{"compound": "Ni5AlAs", "space_group": "P4/mmm", "method": "SevenNet-l3i5 (machine-learned potential)", "lowest optical phonon at the zone centre (negative if imaginary) [cm⁻¹]": 130.4}
{"compound": "Cd2Hg2ZnSe5", "space_group": "Cm", "system": "-0.75% biaxial strain in the (001) plane", "method": "GGA-PBEsol", "lowest optical phonon at the zone centre (negative if imaginary) [cm⁻¹]": 21.72}
{"compound": "AlGaN2", "space_group": "R3m", "system": "+1.6% biaxial strain in the (0001) plane, other dimensions held", "method": "r²SCAN", "lowest optical phonon at the zone centre (negative if imaginary) [cm⁻¹]": 118.9, "mean electronic relative permittivity": 4.900, "long-wavelength refractive index (mean over directions)": 2.214, "birefringence (extraordinary less ordinary index)": -0.026, "measured": "Al0.5Ga0.5N (alloy, P63mc): electronic permittivity 4.4 (film, in the basal plane, infrared ellipsometry)"}
{"compound": "In2BAlSb2P2", "space_group": "P1", "method": "PET-OMat-S (machine-learned potential)", "lowest optical phonon at the zone centre (negative if imaginary) [cm⁻¹]": 64.15}
{"compound": "Ti2CAs", "space_group": "R3m", "method": "PET-MAD-S 1.6 (machine-learned potential)", "lowest optical phonon at the zone centre (negative if imaginary) [cm⁻¹]": 193.2}
{"compound": "BAlNAs", "space_group": "R3m", "method": "PET-OMat-S (machine-learned potential)", "lowest optical phonon at the zone centre (negative if imaginary) [cm⁻¹]": 26.60}
{"compound": "In2GaAl3Sb6", "space_group": "P31m", "method": "r²SCAN", "lowest optical phonon at the zone centre (negative if imaginary) [cm⁻¹]": 42.43}
{"compound": "LaAlWO6", "space_group": "P312", "method": "PET-MAD-S 1.6 (machine-learned potential)", "lowest optical phonon at the zone centre (negative if imaginary) [cm⁻¹]": 101.3}
{"compound": "HfTiSi", "space_group": "P4/nmm", "system": "+1.6% uniaxial strain along [110]", "method": "HISS", "lowest optical phonon at the zone centre (negative if imaginary) [cm⁻¹]": 109.2}
{"compound": "Sr2Sc2O5", "space_group": "P4/mmm", "method": "BLYP", "lowest optical phonon at the zone centre (negative if imaginary) [cm⁻¹]": -55.02, "mean electronic relative permittivity": 4.159, "long-wavelength refractive index (mean over directions)": 2.039, "birefringence (extraordinary less ordinary index)": -0.073}
{"compound": "W2Mo2S7Se", "space_group": "P3m1", "system": "+1.5% biaxial strain in the (0001) plane, other dimensions held", "method": "GFN1-xTB (tight binding)", "remark": "doubtful: it relaxed to a cell whose proportions differ from the given one's by over 8%", "lowest optical phonon at the zone centre (negative if imaginary) [cm⁻¹]": 13.84}
{"compound": "AlIn3P3Sb", "space_group": "Pm", "system": "+2.4% uniaxial strain along [100], other dimensions held", "method": "r²SCAN", "lowest optical phonon at the zone centre (negative if imaginary) [cm⁻¹]": 49.12}